DFT results

| compound | symmetry | functional | result | experiment |
|---|---|---|---|---|
| Ba2BiGaO5 | P21 | r2SCAN+U | ρ 6.92 g/cm^3 | - |
| Ca₃ZnO | Pm-3m | r2SCAN meta-GGA | total magnetic moment per atom 0.00 μ_B/atom | - |
| CuZnO₂ | C2/m | r2SCAN meta-GGA | shear modulus μ 56 GPa; Young's modulus E 151 GPa | - |
| Sc₃Si₂ | P4/mbm | r2SCAN meta-GGA | enthalpy of formation -0.77 eV atom⁻¹ | - |
| molybdenum tribromide | R-3c | HSE06+D3 | volume per atom 25.1 Å^3/atom | MoBr3 (Pmmn): volume = 28.53 Å³/atom (diffraction) |
| NiW₂O₆ | P4₂/mnm | r2SCAN+U | max. atomic moment 1.63 μB; saturation magnetization 0.00 T; energy by which FM order is favored over the best competing order -3 meV per magnetic atom | - |
| Hg4PoTe3 | Cm | r2SCAN+rVV10 | volume per atom 34.3 Å^3/atom | - |
| MnSc₂O₄(OH) | P1 | r2SCAN+rVV10 | ρ 3.91 g/cm^3; decomposition energy (negative if stable) 59 meV/atom; E_coh 6.07 eV atom⁻¹ | - |